Simulation summary

| compound | space group | case | method | theoretical band gap [eV] | lab value |
|---|---|---|---|---|---|
| silver antimony telluride (AgSbTe₂) | #62 | - | DD-r2SCANH | 1.00 | AgSbTe2 (alloy, Fm-3m): optical gap = 0.38 eV (295 K, infrared diffuse reflectance onset) |
| ordered Sc₀.₂₅Ga₀.₂₅Al₀.₅N | #99 | under 2 GPa pressure | r2SCAN meta-GGA | 1.16 | - |